When ZrNbPd12Sb2 (I4/mmm) is calculated with PET-OMat-S (machine-learned potential), the volume is 16.4 Å³/atom.
When rhombohedral Pb$_{3}$BeTe$_{3}$S (R3m) is calculated with DFT (r2SCAN), the formation energy is -0.39 eV/atom.
When cubic Ir$_{2}$Ta (Fd-3m) is calculated with PBEsol+SOC, the density of states within about 0.2 eV of the Fermi level is 0.995 states/eV per atom.
When orthorhombic Sc$_{2}$YGe$_{4}$ (Immm) (on the lattice of YSc2Si4) is calculated with DFT (PBEsol), the mean distance to the nearest neighbour is 2.543 Å and the mean distance from the Ge site to its first shell of neighbours is 2.440 Å.
When Y5ScZn6 (Immm) is calculated with PET-MAD-S 1.6 (machine-learned potential), the bulk modulus is 64 GPa.
We ran DFT (LDA) on C12H8AgN5O3 (C2) (pressure: 3 GPa) and found that its electron effective mass is 1.89 m_e.
When hexagonal CuLaSe$_{2}$ (P6$_{3}$/mmc) is calculated with AM05, the formation energy is -1.09 eV/atom.
When trigonal Fr$_{3}$HBr$_{2}$ (P-3m1) is calculated with r2SCAN+SOC, the electron effective mass is 0.44 m_e.
We ran r2SCAN+D3(BJ) on C6H11NO2 (Pna21) (at 8 GPa) (remark: doubtful) and found that its hole mass (harmonic mean over directions) is 1.577 m_e.
When orthorhombic Cu$_{4}$Ge$_{2}$Se$_{3}$S$_{3}$ (Pmm2) (Pmm2 order with 56% unlike pairs) is calculated with PET-OMAD-S (machine-learned potential), the volume is 19.5 Å³/atom.
When tetragonal Co$_{5}$Y$_{2}$Sb$_{2}$ (P4/mmm) is calculated with HSEsol, the theoretical band gap is 0.00 eV.
We ran DFT (PBEsol) on tetragonal Ag$_{2}$RbCsBr$_{6}$ (P4/mmm) (P4/mmm order with 33% unlike pairs) and found that its density is 5.034 g/cm³ and its mean distance to the nearest neighbour is 2.874 Å.
In the lab, unstrained Fe2O3 (α (hematite), R-3c) shows a saturation moment per atom of 0.002 μB (in a saturating field, along perpendicular to [111], weak ferromagnetic moment of canted antiferromagnet). When hematite (diiron trioxide) (+1.12% shear strain between [11-20] and [0001]) is calculated with hybrid DFT (HSE06), the magnetic moment is 2.00 μB/atom.
When tetragonal LaBaS$_{2}$H (P4/nmm) is calculated with PET-MAD-S 1.6 (machine-learned potential), the formation energy is -1.93 eV/atom.
We ran SevenNet-l3i5 (machine-learned potential) on Ni5GaSi (P4/mmm) and found that its lowest optical phonon at the zone centre (negative if imaginary) is 125.4 cm⁻¹.
When BaTiH4 (R-3m) is calculated with HISS, the density of states within about 0.2 eV of the Fermi level is 0.279 states/eV per atom, the shear modulus (Hill average) is 32.08 GPa, the Young's modulus (Hill average) is 82.23 GPa, the elastic constant C11 is 77.91 GPa, the elastic constant C12 is 39.21 GPa and the elastic constant C13 is 48.38 GPa.
When tetragonal Cr$_{2}$LaSi$_{2}$ (I4/mmm) is calculated with r2SCAN+SOC (remark: not the ground state; doubtful), the magnetic moment is 1.14 μB/atom.
Experiment gives PdSe2 (Pbca) a volume of 21.20 Å³/atom (diffraction). When cubic palladium diselenide (PdSe$_{2}$) (Pa-3) is calculated with DFT (PBEsol), the volume is 19.4 Å³/atom.
We ran LAK on orthorhombic PdSiTe (Pca2$_{1}$) (+3% biaxial strain in the (100) plane) (remark: doubtful: the average over energy may be far from the value at the Fermi level itself, and can even change the other way) and found that its density of states within about 0.4 eV of the Fermi level is 0.188 states/eV per atom.
When trigonal Ge$_{9}$Si$_{2}$C (P3m1) is calculated with MACE-MPA-0 (machine-learned potential), the volume is 21.1 Å³/atom.
When In3N2As (I-4m2) is calculated with DFT (r2SCAN) (remark: without LO-TO splitting), the highest zone-center phonon is 486 cm-1.
We ran DFT (r2SCAN) on orthorhombic Ti$_{4}$Sn$_{3}$SrO$_{12}$ (Amm2) (at 4 GPa) and found that its volume is 12.3 Å³/atom.
When cubic Co$_{5}$Ti (F-43m) (+1.5% biaxial strain in the (001) plane) is calculated with DFT (LDA), the density of states within about 0.2 eV of the Fermi level is 1.379 states/eV per atom, the spin polarisation near the Fermi level is -61.39 %, the largest spin moment on one atom is 1.637 μB, the magnetocrystalline anisotropy (positive for an easy axis) is -0.015 meV/atom, the magnetocrystalline anisotropy per volume (positive for an easy axis) is -0.222 MJ/m³ and the orbital moment of the most magnetic element is 0.062 μB.
We ran HSE06+D3(BJ) on trigonal Sn$_{3}$S$_{4}$Te$_{2}$ (P3m1) (+2% biaxial strain in the (0001) plane, other dimensions held) and found that its theoretical band gap is 0.00 eV.
When orthorhombic SnAg$_{5}$Ca$_{5}$Li (Imm2) is calculated with hybrid DFT (HSE06), the theoretical band gap is 0.00 eV.
When orthorhombic GaCu$_{5}$ (Cmmm) is calculated with DFT (PBEsol), the volume is 11.8 Å³/atom.
We ran CHGNet 0.3.0 (machine-learned potential) on fluorite-type silicon(IV) oxide (Fm-3m) and found that its energy relative to the P3121 structure is 1162 meV/atom.
When Li2HAsS4 (P1) is calculated with DFT (PBEsol) (remark: doubtful), the electron effective mass is 1.03 m_e.
We ran DFT (r2SCAN) on CaF2-type nickel disilicide (+1.5% biaxial strain in the (001) plane, other dimensions held) and found that its density of states within about 0.2 eV of the Fermi level is 0.278 states/eV per atom, its mean Fermi velocity is 6.874 10⁵ m/s, its energy relative to the unstrained cell is 5.689 meV/atom and its mean in-plane stress, positive in tension is 4.795 GPa.
When rhombohedral Sn$_{7}$SSe$_{5}$Te (R3m) (on the lattice of Ge7SSe5Te) is calculated with WC, the density of states within about 0.4 eV of the Fermi level is 0.196 states/eV per atom.
When trigonal Al$_{6}$CuAgNi$_{2}$ (P3m1) is calculated with DFT (PBEsol), the volume is 14.7 Å³/atom.
When orthorhombic Mo$_{3}$WS$_{2}$Te$_{6}$ (Imm2) is calculated with r2SCAN+rVV10, the electron effective mass is 0.61 m_e.